DFT results

PBEsol predicts that a Sb_S center in trigonal Cd₂STe (space group P3m1, trigonal) (+3% biaxial strain in the (0001) plane (indexed on the ordered cell), 25% Sb doping) has a lattice constant a of 4.477 Å, a lattice constant c of 7.066 Å, a mean distance from the doped site to its 4 nearest neighbours of 2.772 Å and a change in volume per atom of 1.514 %.

PBEsol gives Cs3HF2 (space group Immm) a lattice constant a of 4.260 Å, a lattice constant b of 6.037 Å and a lattice constant c of 12.83 Å.

r2SCAN gives monoclinic silver (space group C2/m, monoclinic) a lattice constant a of 5.039 Å, a lattice constant b of 2.909 Å and a lattice constant c of 7.296 Å.

PBE gives PtNiSi2 (space group Pmn21) a lattice constant a of 3.520 Å, a lattice constant b of 5.411 Å, a lattice constant c of 5.850 Å, a density of 9.236 g/cm³, a mean distance to the nearest neighbour of 2.369 Å and a shortest distance between two atoms of 2.365 Å.

PBE predicts that a Cd_Cu center (site 2 of 2) in tetragonal CZTS (space group I-4, tetragonal) (1 out of 8) has a lattice constant a of 5.538 Å, a lattice constant c of 11.03 Å, a mean distance from the doped site to its 4 nearest neighbours of 2.538 Å and a change in volume per atom of 3.137 %.

PBEsol predicts that monoclinic HZO (space group P2₁/m, monoclinic) has a lattice constant a of 6.277 Å, a lattice constant b of 3.576 Å, a lattice constant c of 6.278 Å, a density of 8.402 g/cm³, a mean distance to the nearest neighbour of 2.069 Å and a β of the conventional cell of 110.6 °.

Experiment gives TlInSe2 (I4/mcm) a = 8.084, c = 6.844 Å (TlSe type, 298 K, X-ray powder diffraction). PBEsol gives tetragonal TlInSe2 (space group I4/mcm) a lattice constant a of 7.975 Å and a lattice constant c of 6.809 Å.

r2SCAN+D3(BJ) predicts that Se substituting for As (6-fold site) in As2S3 (space group C2/m) (1 in 12) has a lattice constant a of 13.31 Å, a lattice constant b of 3.618 Å, a lattice constant c of 9.186 Å, a mean distance from the doped site to its 6 nearest neighbours of 2.572 Å and a change in volume per atom of 1.458 %.

PBEsol gives Ge substituting for Al (site 4 of 5) in In3Al5P8 (space group Cm) (1 in 10) a lattice constant a of 25.96 Å, a lattice constant b of 3.995 Å, a lattice constant c of 6.861 Å, a mean distance from the doped site to its 4 nearest neighbours of 2.401 Å and a change in volume per atom of 0.032 %.

PBEsol predicts that cubic Co-Cu compound CoCu₂ (space group Fm-3m, cubic) has a lattice constant a of 5.412 Å, a density of 7.793 g/cm³, a mean distance to the nearest neighbour of 2.344 Å and a shortest distance between two atoms of 2.344 Å.

PBE predicts that monoclinic magnesium cadmium zinc telluride MgCd₂ZnTe₄ (space group Cm, monoclinic) has a lattice constant a of 15.19 Å, a lattice constant b of 4.582 Å, a lattice constant c of 7.951 Å, a density of 5.026 g/cm³, a mean distance to the nearest neighbour of 2.762 Å and a β of the conventional cell of 99.97 °.

PBE+D3(BJ) gives trigonal Bi₃SeTe₂ (space group P3m1, trigonal) a lattice constant a of 4.357 Å and a lattice constant c of 23.26 Å.

PBE+D3(BJ) gives rhombohedral SbScSe₂Te (space group R3m, rhombohedral) a lattice constant a of 4.010 Å, a lattice constant c of 28.64 Å, a density of 5.649 g/cm³, a mean distance to the nearest neighbour of 2.760 Å and a mean spacing of the layers of 9.547 Å.

PBE predicts that an Au_Pt center in platinum (1 out of 27) has a lattice constant a of 3.975 Å, a mean distance from the doped site to its 12 nearest neighbours of 2.820 Å and a change in volume per atom of 0.487 %.

PBE+D3(BJ) predicts that a Br_Se center (site 1 of 7) in trigonal Mo₃SSe₇W (space group P3m1, trigonal) (1 out of 21) has a lattice constant a of 3.258 Å, a lattice constant c of 25.37 Å, a mean distance from the doped site to its 3 nearest neighbours of 2.624 Å and a change in volume per atom of -0.083 %.

In experiments on SnS2 (α), the density is 4.5 g/cm³. PBEsol predicts that SnS2 (space group Fd-3m) has a lattice constant a of 10.36 Å, a density of 4.375 g/cm³, a mean distance to the nearest neighbour of 2.572 Å and a shortest distance between two atoms of 2.572 Å.

r2SCAN predicts that tetragonal aluminum gallium arsenide AlGa₄As₅ (space group I-4, tetragonal) has a lattice constant a of 8.963 Å and a lattice constant c of 5.670 Å.

LDA predicts that an In_Ag center in tetragonal W-Mo-Ag-Al compound WMoAgAl₅ (space group P4/mmm, tetragonal) (1 out of 4) has a lattice constant a of 3.826 Å, a lattice constant c of 8.225 Å, a mean distance from the doped site to its 12 nearest neighbours of 2.783 Å and a change in volume per atom of 0.725 %.

Experiment gives Co5Gd (P6/mmm) a = 4.96, c = 3.97 Å and a density of 8.828 g/cm³ (CaCu5 type, X-ray density). PBEsol predicts that CaCu5-type Co₅Gd has a lattice constant a of 4.836 Å, a lattice constant c of 3.907 Å, a density of 9.482 g/cm³, a mean distance to the nearest neighbour of 2.466 Å and a mean distance from Co to its 6 nearest neighbours of 2.405 Å.

PBE+D3(BJ) gives hexagonal indium gallium sulfide InGaS₂ (space group P-6m2, hexagonal) a lattice constant a of 3.734 Å and a lattice constant c of 15.71 Å.

PBEsol gives Fe4Ni (space group I4/m) a lattice constant a of 6.258 Å, a lattice constant c of 2.832 Å, a density of 8.446 g/cm³, a mean distance to the nearest neighbour of 2.427 Å and a shortest distance between two atoms of 2.421 Å.

PBE gives trigonal magnesium zinc oxide MgZn₅O₆ (space group P31m, trigonal) a lattice constant a of 5.694 Å, a lattice constant c of 5.285 Å, a density of 5.004 g/cm³, a mean distance to the nearest neighbour of 1.996 Å and a shortest distance between two atoms of 1.984 Å.

PBEsol predicts that a Ga_Si center (site 1 of 2) in monoclinic Ge₃N₈Si₂Sn (space group Pm, monoclinic) (1 out of 4) has a lattice constant a of 7.976 Å, a lattice constant b of 3.094 Å, a lattice constant c of 8.112 Å, a mean distance from the doped site to its 4 nearest neighbours of 1.921 Å and a change in volume per atom of 2.645 %.

PBEsol predicts that rhombohedral scandium indium nitride ScInN₂ (space group R-3m, rhombohedral) has a lattice constant a of 3.237 Å and a lattice constant c of 31.41 Å.

PBEsol predicts that C substituting for N in w-BN (space group P63mc) (1 in 18) has a lattice constant a of 2.547 Å, a lattice constant c of 4.222 Å, a mean distance from the doped site to its 4 nearest neighbours of 1.580 Å and a change in volume per atom of 0.799 %.

PBE predicts that orthorhombic C₄SiSn₃ (space group Amm2, orthorhombic) has a lattice constant a of 3.470 Å, a lattice constant b of 6.948 Å and a lattice constant c of 9.842 Å.

PBEsol predicts that trigonal Al₃As₄Ga₃P₂ (space group P3m1, trigonal) has a lattice constant a of 3.960 Å and a lattice constant c of 19.39 Å.

Experiment gives WS2 (P63/mmc) a = 3.18 Å (tungstenite). PBE+D3(BJ) gives WS2 (space group P63/mmc) a lattice constant a of 3.154 Å and a lattice constant c of 12.13 Å.

PBE+D3(BJ) predicts that As substituting for S (next to 3 Mo) in TaMoS2Se2 (space group P3m1) (under -1.5% of biaxial strain in the (0001) plane, 1 in 8) has a lattice constant a of 3.241 Å, a lattice constant c of 12.29 Å, a mean distance from the doped site to its 3 nearest neighbours of 2.542 Å and a change in volume per atom of -0.953 %.

PBE gives a (11-20) film of AlN (about 8 Å thick) a lattice constant a of 5.024 Å, a lattice constant b of 5.425 Å, a mean distance to the nearest neighbour of 1.848 Å and a height between the outermost atoms of 6.231 Å.

PBEsol predicts that triclinic Ge₁₁Si (space group P1, triclinic) has a lattice constant a of 8.014 Å, a lattice constant b of 8.015 Å and a lattice constant c of 10.58 Å.

PBEsol predicts that Hf4CN3 (space group Cmmm) has a lattice constant a of 6.402 Å, a lattice constant b of 9.048 Å and a lattice constant c of 3.203 Å.